compound; space group; case; expt.; method; remark; result
Sn3Si5; P3m1; Ga substituting for Si (site 4 of 5), 1 in 20; -; LAK; doubtful: it includes the strain energy of another functional's geometry; substitution energy E_sub -0.29 eV
ScBC; P63/mmc; (11-20) surface, 5.8 Å film; -; LDA; doubtful: it includes the strain energy of another functional's geometry; surface energy per unit area 2.95 J m⁻²
HfTiSi2Te8; -; free-standing 2D crystal; -; r2SCAN; -; E_vac − E_VBM 4.90 eV
WMoTe2Se2; Pm; -; -; PBE+D3(BJ); -; formation energy per atom -0.39 eV/atom
LiNbO3-type LiTaO3; -; ruthenium-for-tantalum substitution (Ru_Ta), sublattice concentration 1/8; -; PBEsol; doubtful; max. atomic spin moment m_s 1.373 Bohr magnetons
SnSe2; -; sheet; -; r2SCAN+rVV10; -; E_vac − E_VBM 6.39 eV
MnP-type CrP; Pnma; (100) surface, 7.9 Å film; -; PBEsol; doubtful; surface energy per unit area 2.91 J m⁻²
MoWO6; P4mm; -; -; PBE; doubtful: the cell and its end members may not have kept one structure; WO3–MoO3 mixing energy (P4/nmm endmembers as reference) 4.363 meV atom⁻¹
ordered Hf0.5Ti0.5Si2; P2/c; (001) facet, 9.1 Å thick film; -; PBE; -; density of states within about 0.2 eV of the Fermi energy 0.487 states/eV per atom
cobalt nickel silicide (CoNiSi4); R-3m; germanium-for-silicon substitution (Ge_Si) (4-fold site), sublattice concentration 1/16; -; PBEsol; -; "unit-cell parameter a 3.784 Å; c 18.55 Å; average distance from the dopant site to its 4 nearest neighbors 2.349 Å; change in average atomic volume 0.993 %"
Ga3Al2AsSb4; Imm2; (100) facet, 8.6 Å thick film; -; r2SCAN; -; "average nearest-neighbor distance 2.588 Å; vertical distance between the film's topmost and bottommost nuclei 7.443 Å; minimum nearest-neighbour distance 2.428 Å"
titanium antimonide (TiSb2); I4/mcm; -; -; SCAN; -; density of states within about 0.4 eV of the Fermi energy 0.384 states/eV per atom
intermetallic CoNi4Al5; P4/m; -; -; PBE; -; volume 12.0 Å³ per atom
Ta2O5; C2/m; (001) surface, 13.8 Å film; -; PBEsol; -; surface energy per unit area 0.99 J m⁻²
strontium gallium aluminum arsenide (SrGaAl2As); P3m1; -; -; r2SCAN; -; computed E_g 0.00 eV
Pb2SSe; R-3m; Sb substituting for Pb, under +1.5% of biaxial strain in the (0001) plane ({111} on the underlying cubic axes), 1 in 14; -; PBEsol; doubtful; substitution energy E_sub 0.73 eV
GeSi2C2Sn; I-4m2; (100) surface, 5.2 Å film; -; PBEsol; doubtful: the cells may differ in a second way, such as a distortion that only some of them made, so their differences needn't come from the stated change; density of states within about 0.2 eV of the Fermi energy 0.517 states/eV per atom
wurtzite MgO; P6_3mc; neutral magnesium vacancy defect (v_Mg), supercell of 36 atoms, under magnesium-rich conditions; -; PBE+D3(BJ); doubtful: it includes the strain energy of another functional's geometry; ΔE_f 9.21 eV
lanthanum manganese germanide (LaMn2Ge2); I4/mmm; (101) facet, 7.5 Å thick film; -; PBE; doubtful: it includes the strain energy of another functional's geometry; surface energy per unit area 1.44 J m⁻²
HgTe; P3221; neutral Te vacancy, under +2.25% of biaxial strain in the (0001) plane, 24-atom cell; -; PBEsol; -; "average outward relaxation of the first-neighbor shell around the defect -0.837 Å; maximum host-atom displacement 0.866 Å"
ordered Ga0.8Al0.2Sb; R3m; (11-20) facet, 4.4 Å thick film; -; SevenNet-l3i5+D3(BJ) (machine-learned potential); -; surface energy per unit area 0.60 J m⁻²
Co3Ag; I4/mmm; (100) surface, 7.4 Å film; -; PW91; -; "density of states within about 0.2 eV of the Fermi energy 1.167 states/eV per atom; degree of spin polarisation around E_F -75.46 %; max. atomic spin moment m_s 1.842 Bohr magnetons"
zinc-blende MgSe; F-43m; (110) facet, 16.8 Å thick film; -; HSE06@PBE; -; electron affinity (EA) 3.19 eV
BiSbSe3; R3m; free-standing 2D crystal, 1-layer; -; HSE06; -; computed E_g 1.20 eV
Cs2HfCl6; Fm-3m; -; optical gap = 5.6 eV (powder, photoluminescence excitation maximum of the intrinsic 375 nm emission); optB88-vdW; -; computed lowest direct band-gap energy E_dir 4.234 eV
ordered W0.75Mo0.25O3; P4; vanadium-for-tungsten substitution (site 3 of 3), sublattice concentration 1/6; -; PBE; -; "unit-cell parameter a 5.319 Å; c 8.109 Å; average distance from the dopant site to its 5 nearest neighbors 1.847 Å; change in average atomic volume 1.126 %"
ordered CdS0.5Se0.5; P3m1; (11-20) facet, 4.2 Å thick film; -; PBEsol; -; E_vac − E_VBM 6.00 eV
AlB4N5; R3m; -; -; PET-OMat-S (machine-learned potential); -; elastic stiffness coefficient c44 203.1 GPa
titanium sulfide (TiS2); I-42d; -; TiS2 (P-3m1): band gap = 0.2 eV (approximate, degenerate semiconductor); HSE06; doubtful: the cells may differ in a second way, such as a distortion that only some of them made, so their differences needn't come from the stated change; computed E_g 2.18 eV
ordered Ga0.5Al1.5S3; Cm; (010) facet, 5.4 Å thick film; -; vdW-DF; -; computed E_g 1.80 eV
Sb2Te3; R-3m; neutral tellurium vacancy defect (v_Te) (6-fold site), 35-atom simulation cell; -; PBE+D3(BJ); -; "average outward relaxation of the first-neighbor shell around the defect -0.155 Å; maximum host-atom displacement 0.188 Å"
rock-salt ZrP; -; neutral phosphorus vacancy defect (v_P), 32-atom simulation cell; -; r2SCAN; -; density of states within about 0.4 eV of the Fermi energy 0.469 states/eV per atom